- As2Se2Cl (P-1): r2SCAN+rVV10 shifted to the HSE06 gap refractive index at long wavelengths 2.63, electronic permittivity 6.94, refractive index at 589 nm 3.02, birefringence at long wavelengths 0.252, birefringence at 589 nm 0.442, onset of direct absorption at 1 per μm 2.30 eV
- RbF·2H2O (Pmc2_1): r2SCAN+rVV10 shifted to the HSE06 gap refractive index at long wavelengths 1.39, electronic permittivity 1.93, refractive index at 589 nm 1.40, birefringence at long wavelengths 0.005, birefringence at 589 nm 0.005, Abbe number 92
- yttrium scandate (YScO3) (R-3): r2SCAN shifted to the HSE06 gap refractive index at long wavelengths 1.95, electronic permittivity 3.80, refractive index at 589 nm 1.98, birefringence at long wavelengths 0.053, birefringence at 589 nm 0.056, Abbe number 43
- Fe2CoKCl8 (P1): r2SCAN+U+rVV10 shifted to the HSE06 gap refractive index at long wavelengths 1.85, electronic permittivity 3.41, refractive index at 589 nm 1.91, birefringence at long wavelengths 0.037, birefringence at 589 nm 0.025, onset of direct absorption at 1 per μm 1.46 eV
- Ga2CuAgTe2Se2 (C2): r2SCAN+rVV10 shifted to the HSE06 gap refractive index at long wavelengths 3.00, electronic permittivity 8.98, refractive index at 589 nm 3.48, birefringence at long wavelengths 0.046, birefringence at 589 nm 0.085, onset of direct absorption at 1 per μm 1.25 eV
- NpAg2SrBr8 (P-1): r2SCAN+rVV10 shifted to the HSE06 gap refractive index at long wavelengths 1.98, electronic permittivity 3.90, refractive index at 589 nm 2.16, birefringence at long wavelengths 0.099, birefringence at 589 nm 0.316, onset of direct absorption at 1 per μm 2.08 eV
- Bi4O9B2 (P2_1/c): r2SCAN shifted to the HSE06 gap refractive index at long wavelengths 2.20, electronic permittivity 4.84, refractive index at 589 nm 2.27, birefringence at long wavelengths 0.035, birefringence at 589 nm 0.039, Abbe number 24
- rubidium auride (RbAu) (Pm-3m): r2SCAN shifted to the HSE06 gap refractive index at long wavelengths 2.53, electronic permittivity 6.42, refractive index at 589 nm 3.35, onset of direct absorption at 1 per μm 1.83 eV, calculated onset above band gap 1.52 eV, onset of direct absorption at 10 per μm 2.14 eV
- C4H8F2O6Pb2S2 (C2/c): r2SCAN shifted to the HSE06 gap+SOC refractive index at long wavelengths 1.76, electronic permittivity 3.10, refractive index at 589 nm 1.79, birefringence at long wavelengths 0.012, birefringence at 589 nm 0.012, Abbe number 40
- ordered PbZr0.5Ti0.5O3 (Cm): r2SCAN shifted to the HSE06 gap refractive index at long wavelengths 2.35, electronic permittivity 5.52, refractive index at 589 nm 2.44, birefringence at long wavelengths 0.098, birefringence at 589 nm 0.116, Abbe number 21; vs experiment: PbZr0.5Ti0.5O3 (alloy, P4mm): refractive index 2.54 (film, ellipsometry at 633 nm); PbZr0.5Ti0.5O3 (perovskite, P4mm): electronic permittivity 5.64 (film, spectroscopic ellipsometry)
- BiY3S6 (P2_1/m): r2SCAN shifted to the HSE06 gap refractive index at long wavelengths 2.71, electronic permittivity 7.33, refractive index at 589 nm 2.95, birefringence at long wavelengths 0.067, birefringence at 589 nm 0.096, onset of direct absorption at 1 per μm 2.87 eV
- HgCa2As2 (Cmc2_1): r2SCAN+rVV10 shifted to the HSE06 gap refractive index at long wavelengths 3.32, electronic permittivity 11.0, refractive index at 589 nm 3.94, birefringence at long wavelengths 0.218, birefringence at 589 nm 0.324, onset of direct absorption at 1 per μm 1.16 eV
- ZnCe2BaN4 (Cmcm): r2SCAN shifted to the HSE06 gap refractive index at long wavelengths 2.80, electronic permittivity 7.87, refractive index at 589 nm 3.18, birefringence at long wavelengths 0.050, birefringence at 589 nm 0.072, onset of direct absorption at 1 per μm 2.41 eV
- TlNa2SbS4 (P-42_1c): r2SCAN+rVV10 shifted to the HSE06 gap refractive index at long wavelengths 2.38, electronic permittivity 5.66, refractive index at 589 nm 2.56, birefringence at long wavelengths 0.061, birefringence at 589 nm 0.078, Abbe number 8.9
- HfRu2Si (Fm-3m): r2SCAN shifted to the HSE06 gap refractive index at long wavelengths 4.70, electronic permittivity 22.1, refractive index at 589 nm 5.41, onset of direct absorption at 1 per μm 0.91 eV, calculated onset above band gap 0.07 eV, onset of direct absorption at 10 per μm 1.71 eV
- CoYbH3 (Pm-3m): r2SCAN shifted to the HSE06 gap refractive index at long wavelengths 2.81, electronic permittivity 7.87, refractive index at 589 nm 3.09, onset of direct absorption at 1 per μm 2.74 eV, calculated onset above band gap 0.05 eV, onset of direct absorption at 10 per μm 2.83 eV